At the WC level, hexagonal W₃N in P6₃22 shows a volume per atom of 13.2 Å³/atom.
According to DFT-PBEsol, rhombohedral ordered Sc₀.₅In₀.₅N in R3̄m ((0001) in-plane biaxial strain of -0.75%) has a volume per atom of 11.7 Å³/atom.
At the optB88-vdW level, PbCdSn2Te4 in Pmmm shows a volume per atom of 32.4 Å³/atom.
According to DFT-PBEsol, hexagonal KGaSi in P6₃/mmc has a volume per atom of 26.5 Å³/atom.
According to hybrid DFT (HSE06), tetragonal InAl₄N₃As₂ in I4̄m2 has a volume per atom of 15.1 Å³/atom.
At the DFT (r2SCAN) level, cubic Ca₂PdAu in Fm3̄m shows a volume per atom of 22.5 Å³/atom.
According to DFT-PBEsol, orthorhombic Zr₂TaSi₆ in C222 has a volume per atom of 15.5 Å³/atom.
According to r²SCAN+D3(BJ)-ATM, rhombohedral ordered Hg₀.₇₅Mg₀.₂₅Se in R3m has a volume per atom of 28.4 Å³/atom.
According to PBEsol+U+D3(BJ)-ATM, tetragonal Li₂CdBr₄ in P4̄2m has a volume per atom of 26.4 Å³/atom.
At the MEAM (force field) level, bcc V (relaxed from bcc) shows a volume per atom of 13.9 Å³/atom. In the lab, V (Im-3m) shows a volume of 13.83 Å³/atom (298 K, diffraction).
According to DFT (r2SCAN), tetragonal Cs₂TeBr₆ in I4/mmm has a volume per atom of 37.6 Å³/atom. Experimentally, Cs2TeBr6 (Fm-3m) has a volume of 35.71 Å³/atom (diffraction).
At the mBEEF level, titanite-type CaAlSiO₄F shows a volume per atom of 10.9 Å³/atom. In the lab, it shows a volume of 10.75 Å³/atom (diffraction).
At the r²SCAN+rVV10 level, orthorhombic Ni₂Se in Cmcm shows a volume per atom of 15.2 Å³/atom.
According to DFT-PBEsol, Ca2Si3 in Immm has a volume per atom of 20.3 Å³/atom.
At the DFT (r2SCAN) level, tetragonal MoTaNbC₃ in P4mm shows a volume per atom of 10.9 Å³/atom.
At the hybrid DFT (HSE06) level, tetragonal CuInSn in P4₂/mmc shows a volume per atom of 21.7 Å³/atom.
According to r²SCAN+rVV10+SOC, orthorhombic TaIr₅ in Cmmm has a volume per atom of 14.5 Å³/atom.
According to hybrid DFT (HSE06), 2H-AuAlO2 in P63/mmc has a volume per atom of 11.1 Å³/atom.
According to DFT (LDA), tetragonal Nb₂PdNiZn₂In₂ in P4̄m2 has a volume per atom of 15.6 Å³/atom.
According to vdW-DF, GeBrI in C2/m has a volume per atom of 35.5 Å³/atom.
At the DFT (r2SCAN) level, Sn7Ge4Si in P3m1 (+0.8% biaxial strain in the (0001) plane) shows a volume per atom of 30.1 Å³/atom.
At the PET-OMAD-S (machine-learned potential) level, α-AgGaO₂ in R3̄m shows a volume per atom of 11.9 Å³/atom. Measurements on AgGaO2 (Pna21) find a volume of 13.59 Å³/atom (293 K, diffraction).
According to r²SCAN+SOC, tetragonal La₃Ga₂ in I4/mmm ((001) in-plane biaxial strain of -3%) has a volume per atom of 28.3 Å³/atom.
According to BEEF-vdW, HgCd2Se3 in Cc has a volume per atom of 31.0 Å³/atom.
At the sX-LDA level, tetragonal PbCl₄ in I4̄2m (at a pressure of 4.5 GPa) shows a volume per atom of 23.5 Å³/atom. When PbCl4 (C2/c) at ambient pressure is measured, the volume is 30.40 Å³/atom (150 K, diffraction).
At the DFT (r2SCAN) level, tetragonal Rb₂MgGeTe₄ in I4̄2m shows a volume per atom of 35.9 Å³/atom.
At the DFT (r2SCAN) level, orthorhombic LaLuS₃ in Cmcm shows a volume per atom of 23.6 Å³/atom.
According to PET-OMAD-S (machine-learned potential), rhombohedral Ca₂Pd₃Sn₂ in R3m has a volume per atom of 20.7 Å³/atom.
At the DFT (r2SCAN) level, orthorhombic NbRu₄Al₃ in Pmmm shows a volume per atom of 13.9 Å³/atom.
At the r²SCAN+rVV10 level, rhombohedral BiCrF₆ in R3̄ shows a volume per atom of 13.9 Å³/atom.
At the DFT (r2SCAN) level, VSnO2 in R-3m shows a volume per atom of 13.5 Å³/atom.
At the PET-OMat-S (machine-learned potential) level, orthorhombic Eu₂PdPtGe₆ in Amm2 shows a volume per atom of 20.6 Å³/atom.